Simulation summary

Within PET-OMat-S (machine-learned potential), SnSiGe<sub>2</sub> in Cm, no. 8 is found to have an atomic volume of 25.7 Å3/atom. Within PBE, SnSiO<sub>4</sub> in P2, no. 3 (remark: doubtful: this method may have relaxed the cell to another structure than the given one) is found to have an enthalpy of formation of -1.91 eV atom⁻¹. Ga<sub>2</sub>SeS in P6<sub>3</sub>mc, no. 186 (-1% biaxial strain in the (0001) plane) was studied in r2SCAN+D3(BJ), where its relative change in the (0001) interplanar spacing equals 0.451 %. Ti<sub>3</sub>Hf<sub>3</sub>N<sub>4</sub> in R32, no. 155 was studied in r2SCAN, where its DOS near E<sub>F</sub> (about ±0.2 eV) equals 0.393 states/eV per atom. Within r2SCAN, WMoN2 in Pmm2 (+1% uniaxial strain along [100]) is found to have a ⟨v<sub>F</sub>⟩ of 5.368 10⁵ m/s, an elastic strain energy of 1.639 meV/atom and a uniaxial normal stress (compression negative) of 5.352 GPa. MnCoNi6 in P4/mmm was studied in PBEsol, where its atomic volume equals 10.6 Å3/atom. lutetium niobate (LuNbO<sub>4</sub>) in P-4m2, no. 115 was studied in revPBE, where its atomic volume equals 11.9 Å3/atom. aluminium niobate (AlNbO<sub>4</sub>) in Cmmm, no. 65 was studied in PBE, where its lowest zone-centre optic mode frequency (negative when imaginary) equals -97.54 cm⁻¹, its ε<sub>∞</sub> (isotropic average) equals 5.149 and its zero-frequency electronic refractive index (directional average) equals 2.269. Ag<sub>3</sub>Au in Pmmn, no. 59 (-1.2% uniaxial strain along [010]) was studied in PET-OMat-S (machine-learned potential), where its atomic volume equals 17.8 Å3/atom. Ti<sub>2</sub>SrCaO<sub>6</sub> in Amm2, no. 38 (-2% biaxial strain in the (001) plane) was studied in r2SCAN, where its m<sub>h</sub>* (harmonic average over directions) equals 1.260 m_0 and its average in-plane normal stress (+ tensile, − compressive) equals -7.990 GPa. Ga<sub>2</sub>In<sub>4</sub>As<sub>3</sub>Sb<sub>3</sub> in Amm2, no. 38 (+2.25% shear strain between [100] and [010]) was studied in PBE, where its DOS near E<sub>F</sub> (about ±0.4 eV) equals 0.326 states/eV per atom, its elastic strain energy equals 1.199 meV/atom and its shear stress equals 0.648 GPa. Within PBE, SbGa<sub>2</sub>P<sub>2</sub>As in Imm2, no. 44 (-1% biaxial strain in the (100) plane) is found to have an atomic volume of 23.4 Å3/atom. Sc<sub>2</sub>GeSb<sub>2</sub>Se<sub>7</sub> in P-3m1, no. 164 (+0.75% biaxial strain in the (0001) plane) was studied in rev-vdW-DF2, where its elastic strain energy equals 0.823 meV/atom and its average in-plane normal stress (+ tensile, − compressive) equals 0.723 GPa. Within WC, CrTiC<sub>2</sub> in P4/mmm, no. 123 (on the lattice of TiNbC2) is found to have a DOS near E<sub>F</sub> (about ±0.2 eV) of 0.662 states/eV per atom, a ⟨v<sub>F</sub>⟩ of 2.449 10⁵ m/s, a spin polarisation near the Fermi level of 61.91 % and a largest local magnetic moment (spin contribution) of 1.667 μB. Within PBE, Co<sub>12</sub>TaTi<sub>3</sub> in R-3m, no. 166 (-1.2% biaxial strain in the (0001) plane) is found to have a DOS near E<sub>F</sub> (about ±0.4 eV) of 1.141 states/eV per atom. Within PBE, Ti<sub>2</sub>AgLaO<sub>6</sub> in P4/mmm, no. 123 is found to have an atomic volume of 12.0 Å3/atom. Within PBE, Al<sub>2</sub>Nb<sub>3</sub>Mo<sub>3</sub>C<sub>4</sub> in P-3m1, no. 164 (-1% uniaxial strain along [11-20]) is found to have an atomic volume of 12.9 Å3/atom. Within revPBE, K2PtCl6-type WRb<sub>2</sub>Cl<sub>6</sub> (-1% biaxial strain in the (111) plane) is found to have a calculated VBM–CBM gap of 0.00 eV. zinc-blende vanadium mononitride was studied in PBE (remark: not the ground state), where its DOS near E<sub>F</sub> (about ±0.2 eV) equals 1.129 states/eV per atom, its ⟨v<sub>F</sub>⟩ equals 2.462 10⁵ m/s, its spin polarisation near the Fermi level equals 50.38 % and its energy relative to the WC-type phase equals 324.6 meV/atom. NiPtTe2 in P-3m1 was studied in PET-OMat-S (machine-learned potential) (remark: without LO-TO splitting), where its ω<sub>max</sub>(Γ) equals 186 cm⁻¹. Within PBE, TiTaC<sub>2</sub> in P4/mmm, no. 123 is found to have a DOS near E<sub>F</sub> (about ±0.2 eV) of 0.302 states/eV per atom, a ⟨v<sub>F</sub>⟩ of 6.785 10⁵ m/s, a VRH shear modulus G of 213.1 GPa, a Hill-averaged Young's modulus of 514.3 GPa, an elastic stiffness coefficient c<sub>11</sub> of 565.9 GPa and an elastic stiffness coefficient c<sub>12</sub> of 186.2 GPa. Within rVV10, MoWTe<sub>4</sub> in Pmma, no. 51 (-1% uniaxial strain along [001]) (remark: without LO-TO splitting) is found to have an ω<sub>max</sub>(Γ) of 266 cm⁻¹. Within PBE, α-quartz SiO2 in P3221 (at 5 GPa) is found to have a m<sub>e</sub>* of 0.48 m_0. Experimentally, SiO2 (amorphous) has an electron mass of 0.5 m_e (film, tunnelling effective mass, thermally grown thin oxide, Fowler-Nordheim tunnelling). Within PBEsol, MoHfSi in Pnma, no. 62 (+2.25% shear strain between [100] and [010]) is found to have a calculated VBM–CBM gap of 0.00 eV. Mn<sub>3</sub>FeLi<sub>2</sub>O<sub>8</sub> in R-3m, no. 166 was studied in PBE+U, where its magnetic moment equals 1.07 μB per atom. Ti<sub>3</sub>ZrO<sub>8</sub> in P1, no. 1 (+1% biaxial strain in the (001) plane, other dimensions held) was studied in PBE, where its average nearest-neighbor distance ⟨d<sub>NN</sub>⟩ equals 1.930 Å, its shortest O–neighbor distance in the first coordination shell equals 1.860 Å and its distance from O to its farthest first-shell neighbor equals 2.188 Å. Within MACE-MPA-0+D3(BJ) (machine-learned potential), MoW<sub>3</sub>Se<sub>4</sub>Te<sub>4</sub> in Cm, no. 8 is found to have an atomic volume of 22.6 Å3/atom. Hg<sub>6</sub>STe<sub>5</sub> in Cm, no. 8 was studied in PET-OMat-S (machine-learned potential), where its VRH shear modulus G equals 12.53 GPa and its Hill-averaged Young's modulus equals 33.54 GPa. Within r2SCAN, RbSrLaWO6 in F-43m is found to have a m<sub>e</sub>* of 0.69 m_0. Within PBE, Ta<sub>5</sub>N<sub>6</sub> in P6<sub>3</sub>/mcm, no. 193 (+1% uniaxial strain along [11-20]) is found to have an atomic volume of 11.3 Å3/atom. Measurements on unstrained Ta5N6 (P63/mcm) find a volume of 10.92 Å³/atom (diffraction). Within rigid-ion Morse (force field), ZnMg<sub>2</sub>O<sub>3</sub> in P-3m1, no. 164 (+1.2% biaxial strain in the (0001) plane) is found to have an elastic strain energy of 2.942 meV/atom and an average in-plane normal stress (+ tensile, − compressive) of 4.114 GPa. GeSi<sub>7</sub> in R3m, no. 160 (-0.75% biaxial strain in the (0001) plane) was studied in Tersoff (force field), where its elastic strain energy equals 1.527 meV/atom and its average in-plane normal stress (+ tensile, − compressive) equals -1.614 GPa.